According to PET-MAD-S 1.6 (machine-learned potential), monoclinic In$_4$AlP$_3$N$_2$ (#8) has a shear modulus (Hill average) of 42.55 GPa, a Young's modulus (Hill average) of 110.2 GPa, a highest zone-centre vibration of the computed cell of 661.5 cm⁻¹, an energy of mixing from In4AlP5 and In4AlN5 in the Imm2 structure of 108.2 meV/atom, a Poisson's ratio (Hill average) of 0.295 and a Vickers hardness (empirical estimate) of 6.425 GPa. According to LDA+U, alpha-MoO3 (Pnma) has a calculated smallest direct gap of 3.081 eV. In experiments on MoO3 (orthorhombic alpha-MoO3, Pnma), the smallest direct gap is 3.2 eV (nanostructure, diffuse reflectance spectroscopy). According to HSE06 hybrid DFT, LiO (P42/mnm) has a calculated smallest direct gap of 5.817 eV. Experiment gives LiO (P63/mmc) an optical gap of 3.0 eV (powder, 295 K, UV/Vis diffuse reflectance). According to DFT (PBEsol), tetragonal intermetallic PtCuAgZn (#99) has a density of states within about 0.2 eV of the Fermi level of 0.270 states/eV per atom, a mean Fermi velocity of 9.274 10⁵ m/s, a shear modulus (Hill average) of 49.30 GPa, a Young's modulus (Hill average) of 134.2 GPa, an elastic constant C11 of 229.4 GPa and an elastic constant C12 of 115.8 GPa. At the r²SCAN+D3(BJ)-ATM level, tetragonal potassium cadmium titanium oxide (K$_2$CdTiO$_4$) (#82) shows a lowest optical phonon at the zone centre (negative if imaginary) of 81.94 cm⁻¹, a mean electronic relative permittivity of 3.169, a long-wavelength refractive index (mean over directions) of 1.780 and a birefringence (extraordinary less ordinary index) of -0.049. At the DFT (PBEsol) level, monoclinic RbCsZn$_2$AsP (#12) (remark: doubtful) shows a mean electron mass of 0.09 m_e. At the MACE-MPA-0 (machine-learned potential) level, LaHf2Al4 (I4/mmm) shows an elastic constant C44 of 12.53 GPa, a Poisson's ratio (Hill average) of 0.349, a longitudinal speed of sound in a polycrystal of 4.182 km/s, a transverse speed of sound in a polycrystal of 2.013 km/s and an elastic Debye temperature of 245.5 K. According to GAM, tetragonal intermetallic Pt$_2$CuAl (#139) (remark: without LO-TO splitting) has a top optical phonon of 309 cm-1. At the mBEEF level, KLi2F3 (Immm) shows a volume of 11 Å³/atom. At the MS0 level, tetragonal intermetallic IrCu (#129) shows a volume of 13 Å³/atom. According to HSE06 hybrid DFT, orthorhombic intermetallic NbCrCo (#74) has a lowest optical phonon at the zone centre (negative if imaginary) of -145.0 cm⁻¹. According to r²SCAN+SOC, trigonal intermetallic NiCu$_3$Ag$_2$ (#164) ([0001] axis strained uniaxially by -1%) has a volume of 13 Å³/atom. At the DFT (PBEsol) level, Pt3Cu2Ge (Cmmm) shows a density of states within about 0.2 eV of the Fermi level of 0.314 states/eV per atom, a shear modulus (Hill average) of 65.77 GPa, a Young's modulus (Hill average) of 179.4 GPa, a Poisson's ratio (Hill average) of 0.364, a longitudinal speed of sound in a polycrystal of 4.403 km/s and a transverse speed of sound in a polycrystal of 2.037 km/s. According to DFT (PBEsol), tetragonal intermetallic Zr$_2$PdZn (#123) has a density of states within about 0.2 eV of the Fermi level of 0.797 states/eV per atom, a mean Fermi velocity of 3.494 10⁵ m/s, a shear modulus (Hill average) of 33.02 GPa, a Young's modulus (Hill average) of 91.59 GPa, an elastic constant C11 of 156.6 GPa and an elastic constant C12 of 129.4 GPa. According to r2SCAN meta-GGA, rhombohedral Ba$_4$As$_2$HBr (#166) ((0001)-plane biaxial strain: +1.5%) has an energy relative to the unstrained cell of 2.063 meV/atom and a mean in-plane stress, positive in tension of 0.600 GPa. According to SG4, hexagonal KLuPo$_2$ (#194) has a mean electron mass of 0.42 m_e.